Simulation summary

ideal beta-cristobalite silicon(IV) oxide by PET-MAD-S 1.6 (machine-learned potential) → Hill-averaged shear modulus G_H 53.72 GPa, Young's modulus (Voigt–Reuss–Hill average) 143.8 GPa, second-order elastic constant C11 186.2 GPa, second-order elastic constant C12 128.6 GPa, second-order elastic constant C44 81.42 GPa; vs observed: SiO2 (amorphous, fused quartz): shear modulus 31.2 GPa (298 K); SiO2 (amorphous, vitreous silica): Young's modulus 72 GPa
Pb₂SeTe in R-3m, rhombohedral, (0001) in-plane biaxial strain of -1% by r2SCAN meta-GGA → lowest optical phonon frequency at Γ (imaginary shown as negative) 23.26 1/cm
NbHfSi in Pnma, orthorhombic by MACE-MPA-0 (machine-learned potential) → E_f -0.7 eV per atom
wakefieldite (cerium(III) vanadate) by DFT (PBE) → V/N 15 Å³ per atom; vs observed: volume 14.62 Å³/atom (diffraction)
L12 FePd₃ by EAM (force field) → V/N 14 Å³ per atom
PdNi3Ge2Si2 in Pm by SevenNet-l3i5 (machine-learned potential) (remark: without LO-TO splitting) → top zone-centre optical mode 366 1/cm
In₃ScC₃ in P-6m2, hexagonal by PET-OMat-S (machine-learned potential) (remark: without LO-TO splitting) → top zone-centre optical mode 508 1/cm
AlGaAs₂ in R3m, rhombohedral, -2.4% biaxial (0001) strain at constant perpendicular cell length by DFT (PBEsol) → ⟨d_NN⟩ 2.412 Å, minimum first-shell coordination distance d_min of Al 2.413 Å, longest Al–neighbour distance in the first coordination sphere 2.437 Å
AlN (aluminium nitride), at 10 GPa by HSE06@PBE → calculated E_g 5.9 eV; vs observed: AlN (2H, P63mc) at ambient pressure: band gap 6.2 eV (direct)
Al₂ScLaO₆ in P2₁/c, monoclinic by PBE0+D3(BJ) → calculated smallest valence-to-conduction band gap at the same k-point 5.910 eV
SiSn in P63mc by PW91 → bulk modulus B_0 56 GPa
TiZr₆HfN₈ in P2/m, monoclinic by r2SCAN meta-GGA → average DOS within approximately ±0.4 eV of the Fermi level 0.330 states/eV per atom
zinc-blende aluminum monophosphide in F-43m, cubic by GW (G0W0@PBEsol) → calculated E_g 2.3 eV; vs observed: band gap 2.45 eV (300 K, indirect absorption edge)
MoTi₃CN₃ in Amm2, orthorhombic, (001) in-plane biaxial strain of -1% by MACE-MPA-0 (machine-learned potential) → V/N 10 Å³ per atom
Nb₄S₃Se₅ in P3m1, trigonal, (0001) in-plane biaxial strain of +3% by r2SCAN meta-GGA → calculated E_g 0.0 eV
MnTe (manganese monotelluride) in Cmcm, orthorhombic, (001) in-plane biaxial strain of +4.5% by DFT (PBEsol) → longest Te–neighbour distance in the first coordination sphere 2.916 Å, perpendicular strain ε_⊥ along the (001) normal -4.224 %
WTi in Cmmm, orthorhombic by DFT (PBE) → longest W–neighbour distance in the first coordination sphere 2.771 Å
Sn₂AsF in Pmn2₁, orthorhombic by PBE0@PBE → calculated smallest valence-to-conduction band gap at the same k-point 1.708 eV
TiZrS₄ in P-4m2, tetragonal by DFT (PBE) → V/N 20 Å³ per atom
AuMn₂Ge in P4/mmm, tetragonal by DFT (PBE) → E_f 0.0 eV per atom
A15 trivanadium silicide in Pm-3n, cubic, constrained to the V₃Ge lattice by DFT (PBEsol) (remark: without LO-TO splitting) → top zone-centre optical mode 329 1/cm
Si3N4 in Fd-3m, on the lattice of Ge3N4 by DFT (PBEsol) (remark: without LO-TO splitting) → top zone-centre optical mode 725 1/cm; vs observed: unstrained Si3N4 (P63/m): highest zone-centre phonon 1047 cm⁻¹ (Raman)
ZnMn₄O₈ in C2/m, monoclinic by revPBE → highest spin magnetic moment among all atomic sites 3.941 μB
NbMo3S8 in P-6m2, +1.5% uniaxial strain along [0001] by PBE+D3(BJ) → a-axis lattice constant 3.184 Å, unit cell dimension c 24.33 Å, ρ_calc 4.954 g/cm³, ⟨d_NN⟩ 2.416 Å, minimum first-shell coordination distance d_min of S 2.407 Å, longest S–neighbour distance in the first coordination sphere 2.443 Å
Li₅SbO₅ in C2/m, monoclinic by DFT (PBE) → effective mass of electrons 0.55 mₑ
Na5InSe2S2 in P21 by DFT-LDA (remark: doubtful: it includes the strain energy of another functional's geometry) → E_f -1.0 eV per atom
cubic strontium titanium trioxide by DFT (PBEsol) → orientationally averaged electronic relative permittivity ε_r,∞ 6.378, isotropically averaged refractive index n(λ → ∞) 2.526, n_e − n_o 0.000; vs observed: electronic permittivity 5.2 (perovskite), refractive index 2.409 (single crystal, at 589 nm, Verneuil boule); SrTiO3 (phase not stated): size of the birefringence 0.001 (single crystal, 99% 18O-substituted, ferroelectric, approximate low-temperature maximum, zero field, rotating analyzer)
Fe₂Mn in P-3m1, trigonal, -4.5% biaxial (0001) strain at constant perpendicular cell length by r2SCAN meta-GGA → average DOS within approximately ±0.2 eV of the Fermi level 1.445 states/eV per atom, mean Fermi speed 3.242 10⁵ m/s, E(ε) − E(0) 116.3 meV/atom, mean in-plane stress σ_∥ (positive = tensile) -45.83 GPa
GaBNP in P3m1, trigonal by DFT-LDA → V/N 13 Å³ per atom
Pb₂Si₃C₅ in Cm, monoclinic by PBE0@PBE → calculated E_g 2.2 eV
In₂ScYN₄ in P2/m, monoclinic, uniaxial strain ∥ [100]: +1% by DFT (PBEsol) → calculated E_g 1.7 eV
hexagonal cadmium(II) selenide, (0001) in-plane biaxial strain of -0.8% by bond-order (force field) → E(ε) − E(0) 1.117 meV/atom, mean in-plane stress σ_∥ (positive = tensile) -0.850 GPa